DFT results

| formula | symmetry | theory | result | lab value |
|---|---|---|---|---|
| RbThReN₄ (rubidium thorium rhenium nitride) | P2₁/m | r2SCAN | hole eff. mass (2° from a) 3.5 m0; hole effective mass along the b axis 5.3 m0; hole effective mass at 2° from the normal to the ab plane 39 m0 | - |
| Co2NiGe | P4/mmm | r2SCAN | unscreened Drude plasma frequency ħω_p 2.77 eV; minimum unscreened plasma energy over polarizations 2.61 eV; ħω of the lowest plasmon 18.33 eV; plasmonic quality factor −ε_1/ε_2 at 633 nm 0.07; α_s (opaque sample) 39 %; daylight transmittance of a 10 nm film 15 % | - |
| Yb₂ScNbO₆ (ytterbium scandium niobium oxide) | Fm3̄m | HSE06 | calculated E_g^dir 1.93 eV; calculated band gap in the presence of spin-orbit coupling 1.29 eV; calculated E_g^dir (with SOC) 1.29 eV | - |
| La₂FePt₃Ge₄ (lanthanum iron platinum germanide) | P4̄m2 | r2SCAN | calculated electronic band gap 0.00 eV | - |
| Ta2NbCr | P4/mmm | r2SCAN | calculated electronic band gap 0.00 eV | - |
| γ-magnesium silver antimonide | - | HSE06 | calculated band gap in the presence of spin-orbit coupling 0.00 eV | MgAgSb (I-4c2): band gap 0.16 eV (estimate from experiment) |
| V-Mo-Rh-Ir compound VMoRhIr | Pmmm | r2SCAN | R(450 nm) 65 %; R(550 nm) 66 %; R(633 nm) 64 %; R(650 nm) 63 % | - |
| Pd₂PtGe (palladium platinum germanide) | Fmmm | r2SCAN | Re(ε) at 633 nm -1.3; absorptive part ε_2 of the complex permittivity for 633 nm light 32 | - |